GGA-PBEsol predicts that chalcopyrite copper gallium diselenide (at 6 GPa) (remark: without LO-TO splitting) has a highest zone-center phonon of 273 cm-1. Measurements on CuGaSe2 (I-42d) at ambient pressure find a highest zone-centre phonon of 257 cm⁻¹ (polarised infrared reflectivity).
LDA predicts that ordered Ga₀.₅Al₀.₅Sb (R3m, #160) (-1% biaxial strain in the (0001) plane) (remark: without LO-TO splitting) has a highest zone-center phonon of 328 cm-1.
SevenNet-l3i5 (machine-learned potential) gives Ru₂WVO₈ (Cmmm, #65) (remark: without LO-TO splitting) a highest zone-center phonon of 757 cm-1.
MACE-MPA-0 (machine-learned potential) gives CaCoSO (Cmcm, #63) (remark: without LO-TO splitting) a highest zone-center phonon of 337 cm-1.
GGA-PBEsol predicts that a two-dimensional (2D) nanosheet of tungsten disulfide (WS₂) (remark: without LO-TO splitting) has a highest zone-center phonon of 438 cm-1.
GGA-PBEsol predicts that 4H-silicon carbide (-0.5% biaxial strain in the (0001) plane) (remark: without LO-TO splitting) has a highest zone-center phonon of 911 cm-1. As measured, unstrained SiC (3-layer polytype, F-43m) has a highest zone-centre phonon of 795 cm⁻¹ (Raman).
GGA-PBEsol gives BaSrHfTiO6 (P42/mmc) (remark: without LO-TO splitting) a highest zone-center phonon of 849 cm-1.
LDA predicts that SnPb₃S₄ (Pm3̄m, #221) (remark: without LO-TO splitting) has a highest zone-center phonon of 138 cm-1.